Calculated properties

crystal	space group	lab value	method	calculated band gap [eV]
LiSc(CN2)2	P2/m	-	HSE06 hybrid DFT	3.12
monoclinic Ga2S3	Cc	band gap = 3.2 eV	r2SCAN+rVV10	2.34
Na2LiNbO4	P2/c	-	DD-r2SCANH with spin-orbit coupling	7.14
Bi2Hg3Se2Cl8	C2/m	-	HSE06 hybrid DFT	4.12
KBeSb	P-6m2	-	DD-RSH-CAM with spin-orbit coupling	1.36
CaGa4O7	C2/c	-	HSE06 hybrid DFT	4.52
Na3NbS4	I-43m	-	r2SCAN meta-GGA	2.13
RbZn4As3	P4/mmm	band gap = 0.58 eV (polycrystal, Arrhenius fit of intrinsic resistivity above 595 K)	r2SCAN meta-GGA	0.27